Calculations on Th2Tl2Au2Se5S in Amm2 with r²SCAN yield a mh* (harmonic average over directions) of 0.624 mₑ and a median photon energy of the optical transitions of 4.495 eV. With r²SCAN, we obtain for Cs10AgAuO4Te2 in I4/mmm (remark: doubtful) a mh* (harmonic average over directions) of 1.933 mₑ. With HLE16, we obtain for AgC4N3 in Ima2 (remark: doubtful) a mh* (harmonic average over directions) of 3.247 mₑ. With HSE, we obtain for Ca5MgTe4S2 in C2/m a mh* (harmonic average over directions) of 0.366 mₑ. Calculations on a nanosheet of GeAs2 in Pbam (2 layers) with r2SCAN+D3(BJ) yield a mh* (harmonic average over directions) of 0.797 mₑ. With rVV10, we obtain for a nanosheet of SnAt2 in P63mc (2 layers) a mh* (harmonic average over directions) of 0.904 mₑ. Calculations on RaSr2S3 in P-3m1 with r²SCAN yield a mh* (harmonic average over directions) of 0.680 mₑ. Calculations on SnSe in P21/m with rVV10 yield a mh* (harmonic average over directions) of 0.176 mₑ. Experimentally, SnSe (orthorhombic Pnma (layered, black-phosphorus-like)) has a hole mass of 0.2 m_e (Shubnikov-de Haas oscillations). Calculations on a sheet of Sb4S3Se3 in Pmc21 (2 layers) with r2SCAN+D3(BJ) yield a mh* (harmonic average over directions) of 0.876 mₑ. With r2SCAN+D3(BJ), we obtain for AlInSi2S6 in P312 a mh* (harmonic average over directions) of 1.855 mₑ, a Hill-averaged shear modulus GH of 21.87 GPa, a Young's modulus (Voigt–Reuss–Hill average) of 55.38 GPa, an energy of mixing ΔE_mix (reference states: InSiS3 and AlSiS3, both in space group P-31m) of 9.077 meV per atom and a ν (Hill average) of 0.266. Calculations on Na6AsPS8 in Pm with N12 (remark: doubtful) yield a mh* (harmonic average over directions) of 5.306 mₑ. With GGA-PBEsol, we obtain for SrSiAs2 in I-42d a mh* (harmonic average over directions) of 0.231 mₑ, a Hill-averaged shear modulus GH of 20.20 GPa, a Young's modulus (Voigt–Reuss–Hill average) of 53.29 GPa, an elastic modulus C11 of 114.7 GPa and an elastic modulus C12 of 47.96 GPa. With GGA-PBEsol, we obtain for YSc2Al2N5 in C2/m a mh* (harmonic average over directions) of 0.459 mₑ. Calculations on HgZnS2 in Pmc21 with TASK yield a mh* (harmonic average over directions) of 0.432 mₑ. With r²SCAN, we obtain for Cs4TeSeO8 in Cmmm (remark: doubtful) a mh* (harmonic average over directions) of 1.379 mₑ. With EV93, we obtain for a nanosheet of RhTeBr in P21/m (1 layer) (remark: doubtful) a mh* (harmonic average over directions) of 0.883 mₑ.